r2SCANh run on trigonal ordered In0.5Ga0.5N (P3m1) finished: calculated direct gap Eg,dir = 1.357 eV; vs measured: In0.5Ga0.5N (alloy, wurtzite, P63mc): band gap 1.75 eV (film, 295 K, optical absorption)
r2SCAN run on trigonal ZrTi2Ni3Si3 (P3m1), with the lattice vectors of ZrTi2Pt3Si3 finished: calculated direct gap Eg,dir = 1.099 eV
r2SCAN run on rhombohedral BaNiCl6 (R-3m) finished: calculated direct gap Eg,dir = 0.241 eV
r2SCAN+D3(BJ)-ATM run on triclinic TeSe3O (P1) finished: calculated direct gap Eg,dir = 1.659 eV
HSE06 run on monoclinic In6P4SbAs (Cm), -1.5% equibiaxial strain in (010) finished: calculated direct gap Eg,dir = 0.625 eV, ΔE vs. the undeformed cell = 4.872 meV atom⁻¹, average in-plane stress (σxx + σyy)/2 (tensile > 0) = -1.903 GPa
mBJ run on trigonal SrSbBiO6 (P312), +3% [11-20] uniaxial strain, lateral dimensions fixed finished: calculated direct gap Eg,dir = 3.025 eV
HISS run on velikite (Cu2HgSnS4), uniaxial [110] strain of -1% finished: calculated direct gap Eg,dir = 1.406 eV, ΔE vs. the undeformed cell = 0.562 meV atom⁻¹, σ (uniaxial, tension positive) = -0.839 GPa; vs measured: unstrained Cu2HgSnS4 (I-42m): optical gap 0.9 eV (at an unstated temperature)
revTPSS run on YSc2InN4 (Pmm2), +2% biaxial strain in the (010) plane, other dimensions held finished: calculated direct gap Eg,dir = 0.692 eV
B1WC run on CdIn2SnO6 (R-3) finished: calculated direct gap Eg,dir = 2.245 eV
DD-RSH-CAM run on In2SeS (R3m) finished: calculated direct gap Eg,dir = 1.546 eV
r2SCAN run on rhombohedral Cd4HgSeTe4 (R3m) finished: calculated direct gap Eg,dir = 0.395 eV
r2SCAN+D3(BJ)+SOC run on Cd3Zn5S8 (P3m1), on the lattice of Mg3Zn5S8 finished: calculated direct gap Eg,dir = 1.946 eV
LDA run on Ca3MgO4 (Cmmm), -1.6% uniaxial strain along [001] finished: calculated direct gap Eg,dir = 3.762 eV
MS1 run on rhombohedral BeZn4S4Se (R3m) finished: calculated direct gap Eg,dir = 2.383 eV
HSE06 run on orthorhombic Sr2PtO4 (Imma) finished: calculated direct gap Eg,dir = 2.775 eV
DD-RSH-CAM run on ScIn2N3 (P3m1), +2% biaxial strain in the (0001) plane, other dimensions held finished: calculated direct gap Eg,dir = 1.379 eV